crystal; symmetry; system; theory; remark; result; lab value
hexagonal At1 K1; P63/mmc, #194; -; r2SCAN; -; calculated electronic band gap 3.6 eV; -
trigonal In3 Pd2; P-3m1, #164; -2% (10-10) biaxial strain; PBEsol; -; "electronic density of states near the Fermi level (within about 0.2 eV) 0.285 states/eV per atom; mean in-plane normal stress in the tension-positive convention -3.844 GPa"; -
tetragonal Cu1 Pd2 Pt1; P4/mmm, #123; -; PET-MAD-S 1.6 (machine-learned potential); without LO-TO splitting; maximum zone-center phonon frequency (no LO-TO splitting) 227 cm⁻¹; -
tetragonal Au2 C1 Co1 Mg1; P4/mmm, #123; -; LDA; doubtful; volume per atom 14 A^3/atom; -
tetragonal Fe2 Np1 Si2; I4/mmm, #139; -; PBEsol; doubtful; volume per atom 14 A^3/atom; -
PuNi3; Pm-3m; -; SevenNet-l3i5 (machine-learned potential); -; heat of formation -0.1 eV/atom; -
anatase-type ZrO2; I41/amd, #141; -; TPSS; doubtful: it includes the strain energy of another functional's geometry; total energy with respect to the P3121 structure -268.3 meV atom⁻¹; -
orthorhombic Br1 F3 Pd1 Tl2; Amm2, #38; -; HSE06; -; longest Pd bond length in the first coordination shell 2.014 Å; -
orthorhombic Co2 V1 Y2; Immm, #71; -; RPA@r2SCAN; -; heat of formation -0.1 eV/atom; -
rhombohedral ordered Al0.5Ga0.5; R-3m, #166; -1.5% (0001) biaxial strain; r2SCAN; "doubtful: the k-mesh, or the interpolation on it, may be too coarse; without LO-TO splitting"; maximum zone-center phonon frequency (no LO-TO splitting) 274 cm⁻¹; -
trigonal As1 Hg1 Sb1; P3m1, #156; -; r2SCAN+D3(BJ); -; volume per atom 26 A^3/atom; -
Co3Pt3NiSn; Amm2; -; SevenNet-l3i5 (machine-learned potential); -; volume per atom 14 A^3/atom; -
monoclinic La2 O7 Si2; P21, #4; -; AM05; doubtful; orientationally averaged effective hole mass (harmonic average) 2.788 m_e; -
trigonal ordered In0.5Ga0.5P; P3m1, #156; -; PET-OMAD-S (machine-learned potential); -; volume per atom 23 A^3/atom; -
rhombohedral Cd7 S5 Se1 Te1; R3m, #160; -; OFR2; -; calculated electronic band gap 0.0 eV; -
tetragonal Al1 Co1 Mn1; I4mm, #107; -; RPA@PBEsol; doubtful: it includes the strain energy of another functional's geometry; heat of formation -0.2 eV/atom; -
trigonal Ge1 Si1 Ta1; P3112, #151; ε_[0001] = -1.6%, uniaxial; r2SCAN; -; mean transverse strain ε_trans 0.312 %; -
orthorhombic Ge1 Ir1; Pnma, #62; -; SOGGA; -; "R at 589 nm 43.01 %; refractive index at 589 nm 3.596; optical extinction coefficient at a wavelength of 589 nm 2.029; refractive index at 193 nm 2.408; optical extinction coefficient at a wavelength of 193 nm 2.559"; -
tetragonal Au2 Bi1 In1; P4/mmm, #123; ε_[100] = -1.5%, uniaxial; HSEsol; -; calculated electronic band gap 0.0 eV; -
monoclinic Fe1 Mn2 Ni1; P2/m, #10; -; SevenNet-l3i5 (machine-learned potential); -; volume per atom 11 A^3/atom; -
NaCl-type NpP; -; -; PBEsol+SOC; -; net magnetic moment μ 1.5 μB per atom; -
Ca2Pd4AgSb3; P-4m2; -; LDA; doubtful: it includes the strain energy of another functional's geometry; heat of formation -0.7 eV/atom; -
Pt2Au3; R-3m; -; PBEsol; -; electronic density of states near the Fermi level (within about 0.2 eV) 0.452 states/eV per atom; -
tetragonal Ag3 Cu4; I4/mmm, #139; -1% (001) biaxial strain; EAM (force field); doubtful: it relaxed to a cell whose proportions differ from the given one's by over 8%; "E_strained − E_unstrained 0.585 meV atom⁻¹; mean in-plane normal stress in the tension-positive convention -0.759 GPa"; -
hexagonal B1 Mn6 Si2; P-62m, #189; magnetic ordering: ferromagnetic; PBEsol; -; heat of formation -0.4 eV/atom; -
orthorhombic Mo1 Ni1 Si7 Ti3; Pmm2, #25; -; optPBE-vdW; -; electronic density of states near the Fermi level (within about 0.4 eV) 0.604 states/eV per atom; -
triclinic C14H14N4O6; P-1, #2; -; r2SCAN+D3(BJ); -; volume per atom 9 A^3/atom; volume = 9.58 Å³/atom (150 K, diffraction)
6H-SiC; P63mc, #186; +1.5% [1-100]/[11-20] shear strain; HSE06; -; "mean nearest-neighbour distance 1.876 Å; shortest center-to-vertex distance in the C coordination polyhedron 1.875 Å; longest C bond length in the first coordination shell 1.889 Å"; -
orthorhombic Co5 Cu1 In6; Cmmm, #65; -; SevenNet-0 (machine-learned potential); -; lowest optical-branch frequency at the BZ center (negative for an imaginary mode) 17.02 cm⁻¹; -
SrC2; C2/m; -; HSE06; -; calculated electronic band gap 3.7 eV; -
tetragonal I10 K1 Li1 Sn4; I422, #97; -; MACE-MPA-0 (machine-learned potential); -; heat of formation -0.8 eV/atom; -
monoclinic Ba1 Ge1 S4 Sr1; P21/m, #11; -; HLE16; doubtful; electron effective mass 1.63 m_e; -